Calculated properties

| formula | symmetry | case | theory | result | measured |
|---|---|---|---|---|---|
| full-Heusler SnCo₂Mn | - | Ti-for-Co substitution, site fraction 1/16 | r2SCAN | lattice constant a 5.994 Å; average of the 8 shortest interatomic distances from the doping site 2.693 Å; change in cell volume per atom 2.208 % | - |
| Sn₃GeS₃Se₅ | P3m1, #156 | Cr-for-Sn substitution (site 2 of 3), site fraction 1/12 | r2SCAN+rVV10 | lattice constant a 3.692 Å; cell parameter along the c axis 24.27 Å; average of the 6 shortest interatomic distances from the doping site 2.499 Å; change in cell volume per atom -1.466 % | - |
| Ca6S5 | C2/m | Sb substituting for S (site 3 of 3), 1 in 15 | r2SCAN | lattice constant a 7.028 Å; cell length b 12.13 Å; cell parameter along the c axis 7.045 Å; average of the 6 shortest interatomic distances from the doping site 2.964 Å; change in cell volume per atom 3.172 % | - |
| VBaS₃ | Cmc2₁, #36 | - | PBEsol | lattice constant a 6.645 Å; cell length b 11.40 Å; cell parameter along the c axis 5.502 Å; density 4.535 g cm⁻³; mean nearest-neighbour distance 2.452 Å; minimum distance between any two atoms 2.199 Å | a = 6.757, b = 11.487, c = 5.599 Å (diffraction, on the paper's own axes); VBaS3 (hexagonal, P63/mmc): density = 4.28 g/cm³ (X-ray diffraction) |
| PtCu3 | P63/mmc | Ga substituting for Pt, 16.7% Ga | r2SCAN | lattice constant a 5.202 Å; cell parameter along the c axis 4.245 Å; average of the 12 shortest interatomic distances from the doping site 2.588 Å; change in cell volume per atom -0.515 % | - |
| NiAgZn4 | - | (100) film, about 13 Å thick ({001} on the underlying tetragonal axes) | PBEsol | lattice constant a 2.861 Å; cell length b 6.601 Å; mean nearest-neighbour distance 2.499 Å; separation of the outermost nuclei along the surface normal 11.03 Å | - |
| AgLaSrSe₃ | C2/m, #12 | - | PBEsol | lattice constant a 18.60 Å; cell length b 4.206 Å; cell parameter along the c axis 8.524 Å | - |
| Ni₃Pt₃Mo | P6₃/m, #176 | Pd-for-Ni substitution, site fraction 1/12 | r2SCAN | lattice constant a 7.088 Å; cell parameter along the c axis 4.336 Å; average of the 12 shortest interatomic distances from the doping site 2.690 Å; change in cell volume per atom 1.219 % | - |
| Hg₂CdSeTe₂ | C2, #5 | - | r2SCAN | lattice constant a 7.713 Å; cell length b 4.756 Å; cell parameter along the c axis 10.32 Å | - |
| Si2GeSn | P1 | Mg substituting for Sn (next to 4 Si), 1 in 8 | PBEsol | lattice constant a 4.039 Å; cell length b 6.637 Å; cell parameter along the c axis 7.363 Å; average of the 4 shortest interatomic distances from the doping site 2.899 Å; change in cell volume per atom -4.794 % | - |
| TlK₂Cl₃ | Immm, #71 | - | HSE06 | lattice constant a 4.523 Å; cell length b 6.399 Å; cell parameter along the c axis 13.61 Å; density 3.278 g cm⁻³; mean nearest-neighbour distance 3.175 Å; minimum distance between any two atoms 3.164 Å | - |
| Pd₃V | Pm-3m, #221 | Ge-for-Pd substitution, site fraction 1/24 | r2SCAN | lattice constant a 3.884 Å; average of the 12 shortest interatomic distances from the doping site 2.745 Å; change in cell volume per atom 0.180 % | - |
| TiGeO₄ | Cmmm, #65 | - | r2SCAN | lattice constant a 6.384 Å; cell length b 6.420 Å; cell parameter along the c axis 2.894 Å | - |
| GaInPdBa | R3m, #160 | - | r2SCAN | lattice constant a 4.514 Å; cell parameter along the c axis 18.36 Å; density 6.587 g cm⁻³; mean nearest-neighbour distance 2.891 Å; minimum distance between any two atoms 2.613 Å | - |
| Ni₅MnSb | P4/mmm, #123 | - | r2SCAN | lattice constant a 3.566 Å; cell parameter along the c axis 7.188 Å | - |
| AuV₅ | Cmmm, #65 | Ag-for-Au substitution, site fraction 1/4 | r2SCAN | lattice constant a 4.424 Å; cell length b 12.27 Å; cell parameter along the c axis 3.058 Å; average of the 14 shortest interatomic distances from the doping site 2.831 Å; change in cell volume per atom 0.057 % | - |
| m-HfO₂ | - | Cd-for-Hf substitution, 12.5% Cd doping | r2SCAN | lattice constant a 5.158 Å; cell length b 5.212 Å; cell parameter along the c axis 5.306 Å; average of the 7 shortest interatomic distances from the doping site 2.276 Å; change in cell volume per atom 1.726 % | - |
| CoIr₆Ru₅ | Immm, #71 | - | r2SCAN | lattice constant a 3.792 Å; cell length b 7.606 Å; cell parameter along the c axis 11.39 Å; density 17.36 g cm⁻³; mean nearest-neighbour distance 2.668 Å; minimum distance between any two atoms 2.656 Å | - |
| NbRu2Al | Fm-3m | Sb substituting for Ru, 1 in 16 | r2SCAN | lattice constant a 6.198 Å; average of the 8 shortest interatomic distances from the doping site 2.782 Å; change in cell volume per atom 2.103 % | - |
| GaHf₂C | R3m, #160 | Sn-for-Ga substitution, site fraction 1/7 | r2SCAN | lattice constant a 3.273 Å; cell parameter along the c axis 21.25 Å; average of the 13 shortest interatomic distances from the doping site 3.201 Å; change in cell volume per atom 1.022 % | - |
| PdPtHf₄ | P4/mmm, #123 | - | r2SCAN | lattice constant a 3.285 Å; cell parameter along the c axis 10.71 Å | - |
| Ta₂SrO₆ | P4/mmm, #123 | - | r2SCAN | lattice constant a 3.933 Å; cell parameter along the c axis 7.970 Å | - |
| Ga₃Au₄ | Fmm2, #42 | - | r2SCAN | lattice constant a 4.213 Å; cell length b 4.220 Å; cell parameter along the c axis 27.46 Å; density 13.57 g cm⁻³; mean nearest-neighbour distance 2.821 Å; avg. distance from Au to its 12 NNs 2.914 Å | - |
| Sr2CuO3 | Immm | P substituting for O (next to 2 Cu), 1 in 15 | r2SCAN | lattice constant a 3.622 Å; cell length b 4.020 Å; cell parameter along the c axis 12.64 Å; average of the 2 shortest interatomic distances from the doping site 2.196 Å; change in cell volume per atom 5.967 % | - |